First-principles data

crystal, symmetry, case, expt., functional, remark, result
C2BiO3, C2/m, -1.6% biaxial strain in the (100) plane, -, evGW@r²SCAN, -, calculated E_g^dir 4.927 eV
ordered Al1.5Ga0.5O3, Pc, +1% uniaxial strain along [010], "Al1.5Ga0.5O3 (alloy, R-3c): band gap 7.88 eV (film, XPS energy-loss onset)", DFT-HSE06, -, calculated E_g^dir 6.343 eV
Tl2NaIrF6, Fm-3m, -, -, DFT-PBEsol, -, calculated E_g^dir 1.544 eV
ordered Ga0.25Al0.75N, C2/m, at 8 GPa, "Ga0.25Al0.75N (alloy, wurtzite, P63mc): band gap 5.25 eV (film, 300 K, deep-UV photoluminescence)", DFT-HSE06, -, calculated E_g^dir 5.181 eV
CdMg3SeTe3, P3m1, -, -, DFT-HSE06, -, calculated E_g^dir 2.187 eV
HfSn3O8, Pmmm, -, -, WC, -, calculated E_g^dir 1.353 eV
LaGaSe2, Pmn21, -, -, DFT-HSE06, -, calculated E_g^dir 2.227 eV
CaHgBr2, R-3m, -, -, DFT-r2SCAN, -, calculated E_g^dir 3.841 eV
NaLiSe, P4/nmm, -, -, DFT-PBEsol, -, calculated E_g^dir 2.405 eV
nitrous oxide (N2O), Pnma, at 2 GPa, -, GW (G0W0@PBEsol), -, calculated E_g^dir 10.18 eV
ordered Ga0.75Al0.25P, R3m, -1.6% uniaxial strain along [0001], -, AM05, -, calculated E_g^dir 1.551 eV
Y2CN2O2, P-3m1, -, -, DFT-HSE06, -, calculated E_g^dir 5.145 eV
InMoO4F, C2/m, -3% uniaxial strain along [001], -, DD-r²SCANH, -, calculated E_g^dir 7.493 eV
Ga2BP3, I-4m2, -, -, WC, -, calculated E_g^dir 0.650 eV
In2Al2SeTe3, P3m1, -, -, DFT-HSE06, -, calculated E_g^dir 0.829 eV
Fr2Ga2Sb2O, C2/m, -, -, DFT-HSE06, -, calculated E_g^dir 1.000 eV
Sc2InAlN4, R3m, +1.5% biaxial strain in the (0001) plane, -, DD-r²SCANH, -, calculated E_g^dir 2.900 eV
AgLi4NBr2, R-3m, -, -, PBE0-1/3, -, calculated E_g^dir 2.865 eV; Voigt–Reuss–Hill shear modulus 17.74 GPa; E_VRH 46.47 GPa; elastic stiffness coefficient c11 66.64 GPa; elastic stiffness coefficient c12 28.97 GPa; elastic stiffness coefficient c13 25.48 GPa
Hg2Ge2P3Sb, C2, -, -, HSEsol, -, calculated E_g^dir 0.445 eV; hole effective mass (harmonic mean over directions) 0.079 m₀
Ag2CO3, P21/m, at 10 GPa, -, DFT-PBEsol, -, calculated E_g^dir 1.237 eV
SnHg2Cd2S5, Imm2, -, -, DFT (LDA), -, calculated E_g^dir 0.376 eV
ordered In0.4Sc0.6N, C2/m, -, -, DFT-r2SCAN, -, calculated E_g^dir 1.760 eV
ordered PbS0.5Se0.5, R-3m, -, "PbS0.5Se0.5 (alloy, Fm-3m): band gap 0.33 eV (300 K)", DFT-HSE06, -, calculated E_g^dir 0.847 eV
lead(IV) sulfide (PbS2), Pa-3, -, -, sX-LDA, -, calculated E_g^dir 1.456 eV
Mg3Zn2O5, Immm, -, -, DFT-r2SCAN, -, calculated E_g^dir 3.758 eV
CdIn2SiO6, R3, +0.75% biaxial strain in the (0001) plane, -, B3LYP, -, calculated E_g^dir 3.545 eV
CsH2I, Pmmn, +1.6% biaxial strain in the (001) plane, -, HISS, -, calculated E_g^dir 5.870 eV
Mg2HgZn2Se5, R3m, on the lattice of Mg2HgZn2S5, -, r²SCAN+D3(BJ), -, calculated E_g^dir 1.451 eV
wurtzite CdS, P63mc, -1% uniaxial strain along [0001], unstrained CdS (P63mc): band gap 2.4 eV (295 K), DFT (LDA), -, calculated E_g^dir 0.960 eV
InAl2As2P, P3m1, -, -, mTASK, -, calculated E_g^dir 2.496 eV
CdSn2Te2Se, C2, on the lattice of PbSn2Te2Se, -, DFT-HSE06, doubtful, calculated E_g^dir 0.367 eV
ordered Zn0.4Hg0.6Te, I-4m2, -, -, r²SCAN0, -, calculated E_g^dir 1.468 eV